Simulation summary

BaMnZnF6 (space group P312), neutral Xe interstitial, 27-atom cell / HSE06 / calculated largest energy gap near the Fermi level: 4.887 eV / calculated E_gap (HOMO-LUMO): 4.887 eV / net magnetic moment of the simulation cell (spin only): 15 μB / maximum atom-resolved spin moment: 4.629 μB
hafnium triselenide (HfSe3) (space group P2_1/m) / SOGGA11 / calculated largest energy gap near the Fermi level: 0.288 eV / calculated E_gap (HOMO-LUMO): 0.288 eV; vs lab value: band gap = 1.02 eV
KNa2ScBr6 (space group R3), lanthanum on the scandium site, 1/4 substitution / MS0 / calculated largest energy gap near the Fermi level: 4.125 eV / calculated E_gap (HOMO-LUMO): 4.125 eV
KCu2NbSe4 (space group Pm), Cd substituting for Cu (site 2 of 2), 1 in 8 / r2SCAN / calculated largest energy gap near the Fermi level: 1.196 eV / calculated E_gap (HOMO-LUMO): 0.121 eV